First-principles data

| Crystal | Space group | Method | Mean atomic volume [Å³ per atom] | lab value |
|---|---|---|---|---|
| diantimony trisulfide (Sb₂S₃) | Cm, no. 8 | r2SCAN+rVV10 | 26.3 | Sb2S3 (Pnma): volume 24.25 Å³/atom (diffraction) |
| Na₅Co₂F₁₂ | P1, no. 1 | PBE+U | 13.3 | - |
| CsFeCrF₇ | P2₁, no. 4 | r2SCAN+U | 15.0 | - |
| HfFeH₈ | I4̄m2, no. 119 | DFT (PBE) | 6.4 | - |
| ScNi₂B₂ | I4/mmm, no. 139 | r2SCAN meta-GGA | 10.1 | - |
| Ce2W9O27 | Pmmm | r2SCAN meta-GGA | 13.5 | - |
| Ce₂U₄Co₉B₄ | P6/mmm, no. 191 | r2SCAN meta-GGA | 12.9 | - |
| LiLuTe₂ | R3̄m, no. 166 | HSE06 hybrid DFT | 27.8 | - |
| KSiBO₄ | C2, no. 5 | r2SCAN meta-GGA | 12.0 | - |
| Cs₃SbS₂F₄ | C2, no. 5 | r2SCAN meta-GGA | 26.8 | - |
| Ca₂PdPt₂Be | P2₁/m, no. 11 | r2SCAN meta-GGA | 18.4 | - |
| K7Ni3O6 | P4/mmm | r2SCAN meta-GGA | 21.2 | - |